{"compound": "SnGeSb2Te5", "space_group": "Cm", "method": "HSE03", "calculated band gap [eV]": 0.0}
{"compound": "perovskite-type NbO3Rb", "space_group": "Amm2, no. 38", "system": "-4.5% (001) biaxial strain", "method": "DFT-HSE06", "calculated band gap [eV]": 3.6}
{"compound": "BaPbSn2O6", "space_group": "Amm2", "system": "+1% biaxial strain in the (001) plane, other dimensions held", "method": "PBE+D3(BJ)", "electron effective mass [m_e]": 0.23}
{"compound": "BaHfO6SrTi", "space_group": "Pmmm, no. 47", "system": "uniaxial strain ε = -1.5% along [001]", "method": "DFT-PBEsol", "hole mass (harmonic mean over directions) [m_e]": 1.212, "energy relative to the unstrained cell [meV/atom]": 2.612, "uniaxial stress, positive in tension [GPa]": -4.345}
{"compound": "HfS4Ti", "space_group": "P-4m2, no. 115", "method": "DFT-PBE", "remark": "doubtful: the gap is so narrow that the bands may be inverted", "hole mass (harmonic mean over directions) [m_e]": 0.279}
{"compound": "LaNiGa2", "space_group": "Cmmm", "system": "+2.25% biaxial strain in the (001) plane", "method": "DFT-PBE", "density of states within about 0.2 eV of the Fermi level [states/eV per atom]": 0.671}
{"compound": "BN", "space_group": "P-6m2", "system": "+2% biaxial strain in the (0001) plane", "method": "GFN1-xTB (tight binding)", "volume [Å³/atom]": 10, "experiment": "unstrained BN (F-43m): volume 5.91 Å³/atom (diffraction)"}
{"compound": "Ge2Sb2Se5", "space_group": "Cm, no. 8", "method": "DFT-PBEsol", "remark": "doubtful: the gap is so narrow that the bands may be crossed or inverted", "calculated smallest direct gap [eV]": 0.223}
{"compound": "InBAlN3", "space_group": "P21", "system": "-3.6% uniaxial strain along [010]", "method": "DFT-PBEsol", "energy relative to the unstrained cell [meV/atom]": 12.50, "uniaxial stress, positive in tension [GPa]": -10.87}
{"compound": "KMgSb", "space_group": "P4/nmm, no. 129", "method": "DFT (LDA)", "lowest optical phonon at the zone centre (negative if imaginary) [cm⁻¹]": 77.33}
{"compound": "CLi2O3", "space_group": "C2/m, no. 12", "method": "mBJ", "remark": "doubtful", "hole mass (harmonic mean over directions) [m_e]": 3.506}
{"compound": "As2GaIn", "space_group": "P3m1, no. 156", "system": "+3% (11-20) biaxial strain", "method": "DFT-PBE", "energy relative to the unstrained cell [meV/atom]": 15.58, "mean in-plane stress, positive in tension [GPa]": 3.146}
{"compound": "Re2S3Te5W2", "space_group": "Pm, no. 6", "method": "r²SCAN+rVV10", "remark": "doubtful: it includes the strain energy of another functional's geometry", "formation energy [eV/atom]": -0.2}
{"compound": "AlGa2N3", "space_group": "I-4m2, no. 119", "method": "DFT-PBEsol", "calculated smallest direct gap [eV]": 2.409, "experiment": "AlGa2N3 (alloy, P63mc): band gap 4.09 eV (film, photoluminescence peak)"}
{"compound": "Al2Ga4N3P3", "space_group": "Cm, no. 8", "method": "DFT-PBE", "remark": "doubtful: it includes the strain energy of another functional's geometry", "formation energy [eV/atom]": -0.4}
{"compound": "PtS2Se2V", "space_group": "P-3m1, no. 164", "system": "+1.6% equibiaxial strain in (0001), other strain components zero", "method": "PBE+D3(BJ)", "mean distance to the nearest neighbour [Å]": 2.453, "shortest distance from V to its first shell of neighbours [Å]": 2.429, "longest distance from V to its first shell of neighbours [Å]": 2.526}